At the HSE03 level, Cu4 Lu1 in I4/m, no. 87 (in the LuAg4 lattice) shows a density of states within about 0.2 eV of the Fermi level of 0.313 states/eV per atom.
According to r²SCAN, Bi3 Cu2 P1 Pb2 in C2, no. 5 has a density of states within about 0.2 eV of the Fermi level of 0.257 states/eV per atom.
According to r²SCAN, Co1 Ni2 Pd1 Si4 in Pm, no. 6 (biaxial ε∥ = -3%, (001) plane) has a density of states within about 0.2 eV of the Fermi level of 0.258 states/eV per atom and a mean in-plane stress, positive in tension of -10.32 GPa.
According to r2SCAN+SOC, CuAl2-type AgIn2 has a density of states within about 0.2 eV of the Fermi level of 0.379 states/eV per atom.
According to optB88-vdW, SnGeTe3 in P-31m has a density of states within about 0.2 eV of the Fermi level of 0.448 states/eV per atom.
At the BEEF-vdW level, Ca1 Cd2 O3 in Cmmm, no. 65 shows a density of states within about 0.2 eV of the Fermi level of 0.107 states/eV per atom.
According to TM, Co7 Pd1 in P-6m2, no. 187 has a density of states within about 0.2 eV of the Fermi level of 0.832 states/eV per atom, a spin polarisation near the Fermi level of -64.29 % and a largest spin moment on one atom of 1.720 μB.
Measurements on unstrained Ga4 Mn1 (cubic PtHg4 type, Im-3m) find an ordered moment of 0.8 μB (for Mn, 1.5 K, neutron powder diffraction). At the PBEsol level, Ga4 Mn1 in Im-3m, no. 229 (biaxial ε∥ = +2%, (110) plane) (remark: not the ground state) shows a density of states within about 0.2 eV of the Fermi level of 0.444 states/eV per atom, a spin polarisation near the Fermi level of 47.33 %, a largest spin moment on one atom of 0.632 μB, a magnetocrystalline anisotropy (positive for an easy axis) of 0.002 meV/atom, a magnetocrystalline anisotropy per volume (positive for an easy axis) of 0.020 MJ/m³ and an orbital moment of the most magnetic element of -0.008 μB.